Computed values

ordered Si0.5Ge0.5 in P-6m2, hexagonal, -0.75% isotropic strain within the (10-10) plane by PBEsol => volume 21.2 Å³ per atom
Mg2GeO4 in Cmc2_1, orthorhombic by PBEsol => volume 9.4 Å³ per atom [expt.: Mg2GeO4 (Fd-3m): volume 10.01 Å³/atom (diffraction)]
CaAgAsS4 in C2, monoclinic by PET-MAD-S 1.6 (machine-learned potential) => volume 26.2 Å³ per atom
CoI3 in C2/m, monoclinic by LDA => volume 27.3 Å³ per atom
Co2Pt3Pd2 in C2/m, monoclinic, treated as non-magnetic by PBEsol => volume 13.6 Å³ per atom
Cu3Bi in I4/mmm by PBEsol => volume 15.4 Å³ per atom
Sc2Sb2Se3Te3 in Pm, monoclinic by PBEsol (remark: doubtful: the cells may differ in a second way, such as a distortion that only some of them made, so their differences needn't come from the stated change) => volume 27.4 Å³ per atom
AgCuCdSiTe4 in I-4, +1.6% biaxial strain in the (001) plane by LDA => volume 28.4 Å³ per atom
Hg3SnSeTe3 in R3m, rhombohedral by PBEsol => volume 26.8 Å³ per atom
U2RhCd8 in P4/mmm, tetragonal by MACE-MPA-0 (machine-learned potential) => volume 23.9 Å³ per atom
O3-NaScO2 in R-3m, rhombohedral by HSE06 => volume 11.8 Å³ per atom [expt.: volume 11.77 Å³/atom (diffraction)]
BaIrIn2 in Cmcm, orthorhombic, at p = 3 GPa by PBEsol => volume 23.7 Å³ per atom [expt.: BaIrIn2 (Cmcm) at ambient pressure: volume 25.71 Å³/atom (diffraction)]